Simulation summary

(0 0 1) BaPt₄B₄ surface (I4/m), 5.3 Å film
functional: DFT (r2SCAN)
specific surface energy: 1.35 J m-2

TiNb₂TaC₄ (P4/mmm)
functional: GAM
average DOS within approximately ±0.4 eV of the Fermi level: 0.346 states/eV per atom

Ir₃Zn₇ (C2/m)
functional: DFT (r2SCAN)
length of lattice vector a: 13.63 angstrom
unit-cell parameter b: 3.867 angstrom
cell length c: 5.278 angstrom
crystallographic density Dx: 12.60 g/cc
mean nearest-neighbour distance: 2.596 angstrom
interaxial angle β in the conventional cell: 101.5 °

Mg₂AuAg (Fm3̄m)
functional: MS-PBEl
remark: doubtful: it includes the strain energy of another functional's geometry
formation enthalpy: -0.50 eV atom⁻¹

MgLa₂Y (C2/m)
functional: DFT (r2SCAN)
length of lattice vector a: 7.627 angstrom
unit-cell parameter b: 7.626 angstrom
cell length c: 9.841 angstrom
crystallographic density Dx: 4.922 g/cc
mean nearest-neighbour distance: 3.424 angstrom
interaxial angle β in the conventional cell: 112.8 °

Al4PAsSb2 (Cm)
functional: DFT (PBEsol)
longitudinal sound velocity vl (polycrystalline): 5.418 km s⁻¹
polycrystalline transverse sound velocity: 3.025 km s⁻¹
θD^el: 341.9 K

CaPtAs (P-6m2), (11-20) surface, 8.4 Å film
functional: hybrid DFT (HSE06)
remark: doubtful
work function φ: 4.14 eV

Mg3Hf2 (R-3m), (11-20) surface, 7.9 Å film
functional: DFT (r2SCAN)
specific surface energy: 1.37 J m-2

(1 0 0) LaCN₂F surface (Cmcm), 7.7 Å film
functional: DFT (PBEsol)
specific surface energy: 0.64 J m-2

EuBi₂O₄Cl (P4/mmm), bromine substitutional on chlorine, 1 in 4
functional: mBEEF
remark: doubtful: it includes the strain energy of another functional's geometry
substitution energy: 0.39 eV

D019 YAl₃, silicon substitutional on aluminum, 1 in 18
functional: DFT (r2SCAN)
length of lattice vector a: 6.280 angstrom
cell length c: 4.545 angstrom
average of the 12 shortest interatomic distances from the doping site: 3.005 angstrom
ΔV/V (per-atom volumes): -1.041 %

Hf₂Zn₂Ga (Cmmm)
functional: HSE12+SOC
calculated energy band gap: 0.00 eV

NbWRu₂Co₄ (P4mm)
functional: SevenNet-0 (machine-learned potential)
cell volume per atom: 13.0 Å^3/atom

(0 0 1) LaSe₂ surface (P2₁/c), 12.6 Å film
functional: hybrid DFT (HSE06)
calculated energy band gap: 1.82 eV
measured: LaSe2 (P21/c): band gap 1.06 eV (film, optical transmission)

Fe₃CoB₂ (Fmm2)
functional: DFT (PBEsol)
average DOS within approximately ±0.4 eV of the Fermi level: 0.832 states/eV per atom
spin polarization near the Fermi level: -12.37 %
maximum local spin moment: 1.818 Bohr magnetons
energy of mixing ΔE_mix (reference states: Fe₂B and Co₂B, both in space group I4/mcm): -9.218 meV/atom

RhMnSe₄ (P2/m), freestanding sheet, 1 layer
functional: MS0
work function φ: 5.57 eV

HfTi2RuO8 (Pmmm), Cr substituting for Ti (site 2 of 2), 1 in 6
functional: r2SCAN+rVV10
remark: not the ground state
average DOS within approximately ±0.4 eV of the Fermi level: 0.169 states/eV per atom
spin polarization near the Fermi level: -27.97 %
net spin magnetic moment per cell: 9.965 Bohr magnetons
maximum local spin moment: 2.561 Bohr magnetons

BaSr₂Lu₄O₉ (R32)
functional: hybrid DFT (HSE06)
crystallographic density Dx: 7.602 g/cc
mean nearest-neighbour distance: 2.252 angstrom
length of lattice vector a: 5.923 angstrom
cell length c: 24.94 angstrom
average nearest-neighbor distance around Ba (CN = 3): 2.609 angstrom
average nearest-neighbor distance around Sr (CN = 3): 2.561 angstrom

SiO₂ (P6₃22), iridium substitutional on silicon, 1 in 12
functional: DFT (r2SCAN)
length of lattice vector a: 4.962 angstrom
cell length c: 8.767 angstrom
average of the 4 shortest interatomic distances from the doping site: 1.907 angstrom
ΔV/V (per-atom volumes): -0.652 %

(0 0 1) Cs₂TlVSe₄ surface (I4̄2m), 11.5 Å film
functional: hybrid DFT (HSE06)
specific surface energy: 0.14 J m-2

Pb₂CdS₃ (P3̄m1), tellurium substitutional on sulfur (next to 3 Cd and 3 Pb), 1 in 27
functional: DFT (PBEsol)
substitution energy: 0.74 eV

Ca₂HfPt₇P₃ (I4̄m2), neutral phosphorus on the platinum site (site 1 of 4), 26-atom cell
functional: DFT (PBEsol)
average DOS within approximately ±0.4 eV of the Fermi level: 0.423 states/eV per atom

Zn₄AuP₇ (P1), far pair
functional: DFT (PBEsol)
calculated E_gap (HOMO-LUMO): 0.078 eV

ordered BaAl₂Si₁.₅Ge₀.₅ (C222), antimony substitutional on silicon (5-fold site), 1 in 9
functional: DFT (r2SCAN)
substitution energy: -0.14 eV